{"compound": "Ra2HfO4", "space_group": "I4/mmm", "method": "HSE06 hybrid DFT", "calculated band gap [eV]": 4.79}
{"compound": "RbY2CuS4", "space_group": "No. 63", "method": "HSE06 hybrid DFT", "magnetic moment [μB per atom]": 0.00}
{"compound": "InCl", "space_group": "No. 186", "method": "r2SCAN meta-GGA", "V/N [Å3/atom]": 36.3, "experiment": "InCl (P213): volume 29.56 Å³/atom (diffraction)"}
{"compound": "CsPCl6", "space_group": "No. 15", "method": "HSE06 hybrid DFT", "calculated band gap [eV]": 3.27}
{"compound": "Sr3CaSi2S8", "space_group": "No. 1", "method": "r2SCAN meta-GGA", "electronic dielectric permittivity εel (r2SCAN meta-GGA)": 4.39}
{"compound": "LaO(IO3)", "space_group": "No. 9", "method": "r²SCAN+D4", "energy relative to the most stable decomposition products [meV per atom]": 50}
{"compound": "AlZr2SiTe2", "space_group": "No. 115", "method": "r²SCAN+rVV10", "formation energy per atom [eV atom⁻¹]": -0.82}
{"compound": "MgCN2", "space_group": "No. 194", "method": "HSE06 hybrid DFT", "formation energy per atom [eV atom⁻¹]": -0.63, "experiment": "MgCN2 (R-3m): formation enthalpy -60.3 kcal/mol (298 K)"}
{"compound": "Ba3SrNb2O9", "space_group": "P63/mmc", "method": "r²SCAN+rVV10", "magnetic moment [μB per atom]": 0.00}
{"compound": "Li2Se", "space_group": "P42/mnm", "method": "time-dependent LDA", "main EELS peak energy (TDDFT) [eV]": 13.8}
{"compound": "MoTeS", "space_group": "No. 186", "method": "a calculation of effective masses (r²SCAN on HSE06+D3's structure, without spin-orbit coupling)", "⟨mh*⟩ [m₀]": 0.85, "electron density-of-states effective mass [m₀]": 1.68, "m*e along the lightest axis [m₀]": 0.47, "maximum directional electron effective mass [m₀]": 0.53, "vertical energy gap from the conduction band edge to the next band up [eV]": 0.77, "hole density-of-states effective mass [m₀]": 0.97}
{"compound": "ZrICl", "space_group": "No. 187", "method": "vdW-DF-cx", "formation energy per atom [eV atom⁻¹]": -1.35}
{"compound": "CsYCdSe3", "space_group": "Cmcm", "method": "r²SCAN+rVV10", "remark": "without LO-TO splitting", "highest-frequency Γ mode without LO–TO splitting [cm^-1]": 219}
{"compound": "Mo2Ga3B2", "space_group": "No. 65", "method": "r2SCAN meta-GGA", "bulk modulus K [GPa]": 198}
{"compound": "Rh2BeSi", "space_group": "Fm-3m", "method": "r2SCAN meta-GGA", "V/N [Å3/atom]": 11.5}
{"compound": "NbSeS3", "space_group": "P-1", "method": "r²SCAN+rVV10", "mh* along the heaviest direction [m₀]": 8.30, "energy separation to the next band at the valence band maximum [eV]": 1.54, "minimum energy separation to the next conduction band for states near the CBM [eV]": 0.43, "minimum vertical separation between the two highest valence bands near the VBM [eV]": 1.01}